Simulation summary

AgCs2S4V (Fddd) by r²SCAN → average volume per atom 31.2 Å^3/atom; vs lab value: volume 30.87 Å³/atom (diffraction)
CuAu6Al2 (Fmmm) by r²SCAN → average volume per atom 16.1 Å^3/atom